Calculated properties

Q: What does HSE06+D3 give for rhombohedral BiBr3 (space group R-3, rhombohedral)?
A: The computed minimum direct band gap is 3.50 eV and the volumetric mass density is 5.50 g/cm^3.
In experiments on BiBr3 (P21/c), the density is 5720 kg/m³, or 5.72 g/cm³ (298 K).

Task: estimate the hybrid DFT (HSE06) result for tetragonal CdZnSi2Sb4 (space group I-4, tetragonal).
Answer: computed minimum direct band gap 1.05 eV and computed Eg (with SOC) 0.85 eV

Task: estimate the r2SCAN+rVV10 result for tetragonal KTlSnTe5 (space group I4/mcm, tetragonal).
Answer: computed minimum direct band gap 0.48 eV

Q: What does HSE06+D3 give for rhombohedral perovskite BaTiO3?
A: The computed minimum direct band gap is 4.08 eV, the volumetric mass density is 6.23 g/cm^3 and the decomposition energy (negative if stable) is -49 meV/atom.
In the lab, BaTiO3 (P4mm) shows a smallest direct gap of 3.05 eV (298 K, optical absorption). In the lab, BaTiO3 (perovskite, P4mm) shows a density of 6 g/cm³ (approximate).

Q: What does hybrid DFT (HSE06) give for Tl2Bi2MgTe5 (space group P3m1)?
A: The computed minimum direct band gap is 1.03 eV.

Q: What does r2SCAN+rVV10 give for trigonal Li2ThSb2 (space group P-3m1, trigonal)?
A: The computed minimum direct band gap is 1.25 eV.

Task: estimate the DFT (r2SCAN) result for trigonal KP2N3F2 (space group P-31m, trigonal).
Answer: computed minimum direct band gap 5.57 eV

Task: estimate the r2SCAN+rVV10 result for monoclinic BaSr2As14 (space group P21/c, monoclinic).
Answer: computed minimum direct band gap 1.39 eV

Q: What does hybrid DFT (HSE06) give for beta-Zn2P2O7 (space group C2/m)?
A: The computed minimum direct band gap is 6.46 eV and the volumetric mass density is 4.23 g/cm^3.
Experimentally, Zn2P2O7 (α, C2/c) has a density of 4.13 g/cm³ (single crystal, X-ray density, X-ray diffraction).

Q: What does hybrid DFT (HSE06) give for rhombohedral LaCo4Si3P9 (space group R3, rhombohedral)?
A: The computed minimum direct band gap is 0.06 eV.

Q: What does hybrid DFT (HSE06) give for orthorhombic AlTeI (space group Pnnm, orthorhombic)?
A: The computed minimum direct band gap is 3.06 eV.

Q: What does hybrid DFT (HSE06) give for orthorhombic CaLaO2I (space group Cmcm, orthorhombic)?
A: The computed minimum direct band gap is 4.67 eV, the volumetric mass density is 4.80 g/cm^3 and the decomposition energy (negative if stable) is 37 meV/atom.

Task: estimate the hybrid DFT (HSE06) result for monoclinic BaB3O5(OH) (space group P21, monoclinic).
Answer: computed minimum direct band gap 7.12 eV

Task: estimate the hybrid DFT (HSE06) result for zinc-blende LiF (space group F-43m).
Answer: computed minimum direct band gap 10.11 eV
Measurements on LiF (Fm-3m) find a band gap of 14.2 eV.

Q: What does r2SCAN+rVV10 give for tetragonal Rb2LiLaI6 (space group I4/m, tetragonal)?
A: The computed minimum direct band gap is 3.65 eV.

Q: What does hybrid DFT (HSE06) give for orthorhombic ordered W0.5Mo0.5S2 (space group Pmm2, orthorhombic)?
A: The computed minimum direct band gap is 2.19 eV.
Measurements on W0.5Mo0.5S2 (alloy, P63/mmc) find a smallest direct gap of 1.92 eV (80 K, reflectance).